Calculations on carbon [R$\bar{3}$] with Tersoff (force field) yield a bulk modulus K of 419 GPa. As measured, C (diamond, Fd-3m) has a bulk modulus of 443 GPa. Calculations on zirconium titanium selenide (ZrTiSe$_4$) [P$\bar{3}$m1] with LDA yield a bulk modulus K of 46 GPa. With AM05, we obtain for Mg2TiSiO6 [Cm] a bulk modulus K of 112 GPa. Calculations on gadolinium gold gallium phosphide (Gd$_2$Au$_2$GaP) [P$\bar{6}$m2] with SevenNet-0 (machine-learned potential) yield a bulk modulus K of 100 GPa. With EAM (force field), we obtain for intermetallic Fe$_3$Pb$_2$ [R$\bar{3}$m] a bulk modulus K of 83 GPa. Calculations on sodium niobium sulfide (Na$_3$NbS$_4$) [P$\bar{4}$3m] with SevenNet-l3i5 (machine-learned potential) yield a bulk modulus K of 6 GPa. Calculations on In$_4$Al$_2$P$_3$As$_3$ [Pmm2] with PBEsol yield a bulk modulus K of 67 GPa. With EAM (force field), we obtain for L12 MgAg$_3$ a bulk modulus K of 84 GPa. With PBEsol, we obtain for simple hexagonal tin a bulk modulus K of 56 GPa. Experimentally, Sn (I41/amd) has a bulk modulus of 58.2 GPa (cast). With SevenNet-l3i5 (machine-learned potential), we obtain for Ba$_4$Co$_2$P$_3$Cl$_3$ [C2/m] a bulk modulus K of 32 GPa. Calculations on YbNi2SiGe [I4mm] with PBE yield a bulk modulus K of 103 GPa. Calculations on lead cadmium sulfide (PbCdS$_2$) [R$\bar{3}$m] (at the lattice parameters of PbCdSe$_2$) with PET-OMAD-S (machine-learned potential) yield a bulk modulus K of 41 GPa. Calculations on lanthanum nitride [P6$_3$mc] (at the lattice parameters of AcN) with MACE-MPA-0 (machine-learned potential) yield a bulk modulus K of 56 GPa. Measurements on LaN (Fm-3m) find a bulk modulus of 135.5 GPa (powder, high-pressure XRD). Calculations on wurtzite indium phosphide with PW91 yield a bulk modulus K of 61 GPa. In experiments on InP (zincblende, F-43m), the bulk modulus is 71.1 GPa (ultrasonic). With PBEsol, we obtain for Co3NiFe8 [Pm-3m] a bulk modulus K of 168 GPa. With PET-OMAD-S (machine-learned potential), we obtain for SbAl$_3$PAs$_3$ [Pm] a bulk modulus K of 53 GPa. Calculations on cubic strontium titanate [Pm$\bar{3}$m] with PBE yield a bulk modulus K of 170 GPa. Experimentally, SrTiO3 (Pm-3m) has a bulk modulus of 176 GPa (298 K, isothermal). With LDA, we obtain for antifluorite magnesium germanide a bulk modulus K of 57 GPa. In the lab, Mg2Ge (Fm-3m) shows a bulk modulus of 54.6 GPa (single crystal, from measured single-crystal elastic constants). Calculations on ideal beta-cristobalite GeO2 [Fd-3m] with MACE-MPA-0+D3(BJ) (machine-learned potential) yield a bulk modulus K of 103 GPa. Measurements on GeO2 (rutile, P42/mnm) find a bulk modulus of 265 GPa (single crystal, isothermal, K' assumed 4, diamond anvil cell XRD). Calculations on trigonal Ga4TeSeS2 [P3m1] with rVV10 yield a bulk modulus K of 32 GPa. Calculations on ScAl2 [Fd-3m] (on the lattice of ScCo2) with PBEsol yield a bulk modulus K of 276 GPa. Calculations on intermetallic CoAl$_2$ [P$\bar{3}$m1] with EAM (force field) (remark: doubtful: it relaxed to a cell whose proportions differ from the given one's by over 8%) yield a bulk modulus K of 93 GPa. Calculations on L21 AuAgZn$_2$ with r2SCAN yield a bulk modulus K of 124 GPa. Calculations on InGaAl4Sb6 [P3m1] with PBE yield a bulk modulus K of 46 GPa. Calculations on In5PAs3Sb [R3m] with SevenNet-l3i5 (machine-learned potential) yield a bulk modulus K of 45 GPa. Calculations on palladium with PBE yield a bulk modulus K of 168 GPa. Experimentally, it has a bulk modulus of 187 GPa (fcc). With PET-OMat-S (machine-learned potential), we obtain for NaLaSbI [P4/mmm] a bulk modulus K of 35 GPa. With PET-MAD-S 1.6 (machine-learned potential), we obtain for WTeS$_6$ [P4/mmm] a bulk modulus K of 53 GPa. Calculations on ReO3-type tungsten trioxide with PBE yield a bulk modulus K of 232 GPa. As measured, WO3 (P21/c) has a bulk modulus of 27 GPa. With PBE, we obtain for indium strontium nitride (InSrN) [P4$_2$/mmc] (at the lattice parameters of LiSrN) a bulk modulus K of 124 GPa. With PBE+D3(BJ), we obtain for BiPSeTe$_2$ [R3m] a bulk modulus K of 43 GPa. With PET-MAD-S 1.6 (machine-learned potential), we obtain for K$_2$Ag$_2$SeTe [P4mm] a bulk modulus K of 28 GPa.